Simulation summary

Ta₂ZrC₃ (I4/mmm, No. 139) by DFT-LDA => theoretical band gap 0.00 eV
CsCl-type cobalt aluminide, at p = 9 GPa by AM05 => theoretical band gap 0.00 eV [measured: CoAl (Pm-3m) at ambient pressure: band gap 0 eV (metallic, no gap)]
zinc-blende ZnO by DFT (PBEsol) => theoretical band gap 0.58 eV [measured: band gap 3.27 eV (zinc blende)]
tin(IV) selenide (SnSe₂) (P3̄m1, No. 164), at the lattice parameters of SnS₂ by PBE+D3(BJ) (remark: doubtful: the gap is so narrow that the bands may be crossed or inverted) => theoretical band gap 0.05 eV [measured: unstrained SnSe2 (P-3m1): band gap 1.03 eV]
Li₈S₃O (Pm3̄m, No. 221) by DFT-LDA => theoretical band gap 3.03 eV
Li₈SO₃ (Pm3̄m, No. 221) by HSE06@PBE => theoretical band gap 4.73 eV
HgZnP (F4̄3m, No. 216) by rSCAN => theoretical band gap 0.00 eV
B1 potassium hydride by HSE06@PBE => theoretical band gap 4.51 eV
MgZnO₂ (P4̄m2, No. 115), (100) biaxial strain, ε = +0.8% by HSE06@PBE => theoretical band gap 3.67 eV [measured: MgZnO2 (alloy, P63mc): band gap 4.5 eV (film)]
Mg2Si (Fm-3m), +3% uniaxial strain along [001] by LAK => theoretical band gap 0.66 eV [measured: unstrained Mg2Si (cubic, Fm-3m): band gap 0.77 eV]
anhydrite (calcium sulphate) by r2SCAN meta-GGA => theoretical band gap 6.92 eV
tetragonal BaNi₂As₂ by r2SCAN meta-GGA => theoretical band gap 0.00 eV [measured: band gap 0 eV (metallic, no gap)]
TiWAlC (P6̄m2, No. 187) by revPBE => theoretical band gap 0.00 eV
CdHgS₂ (R3m, No. 160) by DFT (PBEsol) (remark: doubtful: the gap is so narrow that the bands may be crossed or inverted) => theoretical band gap 0.05 eV
anti-rutile dititanium nitride by r2SCAN+SOC => theoretical band gap 0.00 eV
2H-SnS2 (P-3m1), +2% biaxial strain in the (0001) plane by GW (G0W0@PBE) => theoretical band gap 1.68 eV [measured: unstrained SnS2 (CdI2 type, berndtite, P-3m1): band gap 2.2 eV]
zinc-blende boron phosphide (F4̄3m, No. 216), at p = 5 GPa by GW (G0W0@PBE) => theoretical band gap 1.87 eV [measured: BP (F-43m) at ambient pressure: band gap 2.0 eV (298 K)]
AlInN₂ (R3̄m, No. 166), at the lattice parameters of ScInN₂ by TPSS => theoretical band gap 0.57 eV [measured: Al0.5In0.5N (alloy, wurtzite, P63mc): optical gap 2.56 eV (film, sputtered on sapphire, degenerate n-type 10^20-10^21 cm-3, Burstein-Moss shifted)]
cubic perovskite CsCaF3 (Pm-3m) by GW (G0W0@LDA) => theoretical band gap 10.55 eV
NaCl-type calcium selenide by DFT (PBEsol) => theoretical band gap 1.88 eV [measured: band gap 3.85 eV]
CsCl-type MgPd (Pm3̄m, No. 221) by DFT-LDA => theoretical band gap 0.00 eV
CoCuAl₂ (Fm3̄m, No. 225) by DFT (PBEsol) => theoretical band gap 0.00 eV
MgCdO₂ (P4/mmm, No. 123) by DFT (PBEsol) => theoretical band gap 0.31 eV
bismuth oxyselenide (Bi₂O₂Se) (I4/mmm, No. 139) by HSE06@PBE => theoretical band gap 1.20 eV